Calculated properties

Rb2TeBr6 (space group I4/m), (101) face, film 6.2 angstroms in thickness by GGA-PBEsol => calculated energy band gap 2.25 eV [measured: bulk Rb2TeBr6 (Fm-3m): optical gap 2.07 eV (powder, UV-visible absorption edge)]
Ge3Si (space group Pmm2), (010) surface, 6.5 Å film, hydrogen-capped by HSE12s => calculated energy band gap 1.47 eV
TaNb7 (space group I4/mmm) by GGA-PBEsol => D(E) averaged from about 0.4 eV below to about 0.4 eV above EF 1.390 states/eV per atom
Pt3AgCu8, (001) thin film, roughly 13 Å in thickness, a {111} face of the cubic parent, outermost copper substituted with nickel by r²SCAN (remark: doubtful: the cells may differ in a second way, such as a distortion that only some of them made, so their differences needn't come from the stated change) => WF 4.89 eV
Hf7C3 (space group R-3m), neutral Hf vacancy (site 2 of 4), 30-site supercell by optB86b-vdW => D(E) averaged from about 0.4 eV below to about 0.4 eV above EF 0.686 states/eV per atom
AgInSe2 (space group R3m), (11-20) surface, 6.5 Å film by r²SCAN => surface energy γ 0.28 J/m2
Na4UO5 (space group I4/m), neutral O vacancy (5-fold site), 40-site supercell by GGA-PBEsol => total magnetization of the cell 2 Bohr magnetons
Ag2CdGeTe2S2 (space group C2) by GGA-PBEsol (remark: doubtful: the cell and its end members may not have kept one structure) => E_mix (ref. Ag2CdGeTe4 and Ag2CdGeS4, both I-4) 33.35 meV/atom
HfTiNi2Cu2Ga2 (space group P-4m2), neutral antisite Hf on the Cu sublattice, 32-site supercell by r²SCAN+rVV10+SOC => D(E) averaged from about 0.4 eV below to about 0.4 eV above EF 0.415 states/eV per atom
WMo2Al (space group P42/mmc), neutral Mo vacancy, 32-site supercell by GGA-PBEsol => D(E) averaged from about 0.4 eV below to about 0.4 eV above EF 0.527 states/eV per atom
Ta3Pt4 (space group I4/mmm), (110) face, film 4.7 angstroms in thickness by HSE => calculated energy band gap 0.00 eV
Ba8Sb5Te (space group I-4), neutral antisite Te on the Sb sublattice (site 1 of 2), 28 atoms per supercell, pure elements as reference by r²SCAN => formation energy E_f -2.12 eV